Simulation summary

Compound, Space group, measured, Functional, Volume [Å^3/atom]
UCd2P2O10, C2/m, -, PBEsol, 14
Mo, I4/mmm, Mo (Im-3m): volume = 15.58 Å³/atom (diffraction), LDA, 15